Computed values

Compound; Space group; Case; observed; Theory; Result
PdPo7O16; C2, no. 5; temperature: 300; -; r2SCAN; κL along c at 300 K (r2SCAN-BTE) 1.52 W/m·K
TiZr2HfO8; P-1, no. 2; temperature: 300; -; r2SCAN; κL along c at 300 K (r2SCAN-BTE) 6.69 W/m·K
ZnBe5O6; P31m; temperature: 300; -; r2SCAN; κL along c at 300 K (r2SCAN-BTE) 47.24 W/m·K
HgBe4Te5; I-4m2; temperature: 300; -; r2SCAN+rVV10; κL along c at 300 K (r2SCAN-BTE) 1.55 W/m·K
Cd4Se3S; P-43m, no. 215; temperature: 300; -; r2SCAN; κL along c at 300 K (r2SCAN-BTE) 7.21 W/m·K
Cd2RaSb2; Pnma, no. 62; temperature: 300; -; r2SCAN+rVV10; κL along c at 300 K (r2SCAN-BTE) 0.70 W/m·K
Cu2MgHfO4; P2/m; temperature: 300; -; r2SCAN; "κL along c at 300 K (r2SCAN-BTE) 8.17 W/m·K; r2SCAN lattice thermal conductivity to linear CTE ratio κL/α at 300 K 1.64 MW/m"
CsSiAsTe; P6_3mc, no. 186; temperature: 300; -; r2SCAN; κL along c at 300 K (r2SCAN-BTE) 1.84 W/m·K
zircon-type ScPO4; I4_1/amd, no. 141; temperature: 300; -; r2SCAN+rVV10; κL along c at 300 K (r2SCAN-BTE) 23.95 W/m·K
PbYBi3Si3O13; P63; temperature: 300; -; r2SCAN; κL along c at 300 K (r2SCAN-BTE) 1.05 W/m·K
ZnSi4C3N2; I-4m2, no. 119; temperature: 300, grain: 20; -; r2SCAN; κL along c at 300 K (r2SCAN-BTE) 52.22 W/m·K
KTl6In7S14; R-3; temperature: 300; -; r2SCAN; κL along c at 300 K (r2SCAN-BTE) 0.61 W/m·K
CsNa2Sn3Sb3; P3m1; temperature: 300; -; r2SCAN+rVV10; κL along c at 300 K (r2SCAN-BTE) 0.57 W/m·K
La2BeGeO6; C2; temperature: 300; -; r2SCAN; κL along c at 300 K (r2SCAN-BTE) 15.92 W/m·K
CaBa2Sb2; Pnma, no. 62; temperature: 300; -; r2SCAN+rVV10; κL along c at 300 K (r2SCAN-BTE) 0.51 W/m·K
Ir2BaP2; P3_221, no. 154; temperature: 300; -; r2SCAN; κL along c at 300 K (r2SCAN-BTE) 8.40 W/m·K
SnCaN2; R-3m, no. 166; temperature: 300; -; r2SCAN; κL along c at 300 K (r2SCAN-BTE) 12.52 W/m·K
RaGe2Te3Se2; Fd-3m, no. 227; temperature: 300; -; r2SCAN+rVV10; κL along c at 300 K (r2SCAN-BTE) 0.34 W/m·K
Ga2SnTe; I-42d; temperature: 300; -; r2SCAN+rVV10; κL along c at 300 K (r2SCAN-BTE) 8.28 W/m·K
IrPTe; P2_13, no. 198; temperature: 300; -; r2SCAN; "κL along c at 300 K (r2SCAN-BTE) 36.31 W/m·K; r2SCAN gain in phonon thermal conductivity at 300 K with all elements monoisotopic 7.6 %"
Ba4HfAs4; P-43n; temperature: 300; -; r2SCAN+rVV10; κL along c at 300 K (r2SCAN-BTE) 0.97 W/m·K
Ga3AsS3; Cm; temperature: 300; -; r2SCAN+rVV10; κL along c at 300 K (r2SCAN-BTE) 13.45 W/m·K
AlSiCN; P3m1, no. 156; temperature: 300; -; r2SCAN; κL along c at 300 K (r2SCAN-BTE) 233.28 W/m·K
Sn2ZrO6; Cmmm, no. 65; temperature: 300; -; r2SCAN; κL along c at 300 K (r2SCAN-BTE) 33.36 W/m·K
In3Y3Ca2Te8; R-3m, no. 166; temperature: 300; -; r2SCAN; κL along c at 300 K (r2SCAN-BTE) 1.40 W/m·K
B2AsP; P-4m2; temperature: 300; -; r2SCAN; κL along c at 300 K (r2SCAN-BTE) 344.43 W/m·K
Cd5Mg3Sb8; P1, no. 1; temperature: 300; -; r2SCAN+rVV10; κL along c at 300 K (r2SCAN-BTE) 1.50 W/m·K
GaIrSi; Aea2, no. 41; temperature: 300; -; r2SCAN; κL along c at 300 K (r2SCAN-BTE) 7.76 W/m·K
cubic Sc2O3; -; temperature: 300; thermal conductivity = 17 W/(m K) (polycrystal, 300 K); r2SCAN; κL along c at 300 K (r2SCAN-BTE) 14.16 W/m·K
CuSbTeSe; Pnma, no. 62; temperature: 300; -; r2SCAN+rVV10; κL along c at 300 K (r2SCAN-BTE) 0.51 W/m·K
GaSiSe; R-3m, no. 166; temperature: 300; -; r2SCAN+rVV10; κL along c at 300 K (r2SCAN-BTE) 2.06 W/m·K
Mg3HgTe4; I-42m; temperature: 300; -; r2SCAN+rVV10; κL along c at 300 K (r2SCAN-BTE) 1.78 W/m·K